Calculated properties

GeBi2Sb2Te7 (P3m1); rev-vdW-DF2 (remark: doubtful: the gap is so narrow that the bands may be inverted); directional harmonic mean hole mass ⟨1/mh*⟩⁻¹ 0.060 m_0
Al6N5P (Cm), (001) plane strained biaxially by -3%; DFT-r2SCAN (remark: doubtful); directional harmonic mean hole mass ⟨1/mh*⟩⁻¹ 0.365 m_0
BaCaTi2O6 (Fm-3m); DFT-PBEsol (remark: doubtful); directional harmonic mean hole mass ⟨1/mh*⟩⁻¹ 1.098 m_0
GaAl2AsSb2 (Pm), +1.5% shear strain between [010] and [100]; DFT-PBE; directional harmonic mean hole mass ⟨1/mh*⟩⁻¹ 0.263 m_0; energy difference ΔE with respect to the unstrained lattice 0.780 meV/atom; stress in shear 0.596 GPa
SnGeO2 (Pmc21); DFT (LDA); directional harmonic mean hole mass ⟨1/mh*⟩⁻¹ 0.570 m_0
CaAu2O4 (I41/a), on the lattice of SrAu2O4; DFT-PBE (remark: doubtful); directional harmonic mean hole mass ⟨1/mh*⟩⁻¹ 2.246 m_0
Ca6TiO8 (Fm-3m); DFT-PBE; directional harmonic mean hole mass ⟨1/mh*⟩⁻¹ 1.193 m_0
RbLaS2 (R-3m), uniaxial strain ε = +1.6% along [0001]; PBE+D3(BJ); directional harmonic mean hole mass ⟨1/mh*⟩⁻¹ 0.713 m_0; energy difference ΔE with respect to the unstrained lattice 1.253 meV/atom; uniaxial normal stress (compression negative) 0.838 GPa
Sr2HfTiO6 (Fm-3m); DFT-PBE (remark: doubtful); directional harmonic mean hole mass ⟨1/mh*⟩⁻¹ 1.216 m_0
SrAg4CdO4 (C2); r2SCAN+rVV10; directional harmonic mean hole mass ⟨1/mh*⟩⁻¹ 1.476 m_0
Cs3NbO8 (I-42m); WC (remark: doubtful); directional harmonic mean hole mass ⟨1/mh*⟩⁻¹ 4.857 m_0
3R-WS2 (R3m); r2SCAN+D3(BJ); directional harmonic mean hole mass ⟨1/mh*⟩⁻¹ 0.640 m_0 [measured: WS2 (single-layer 2H, P63/mmc): hole mass 0.45 m_e (monolayer, doped, 85 K, ARPES)]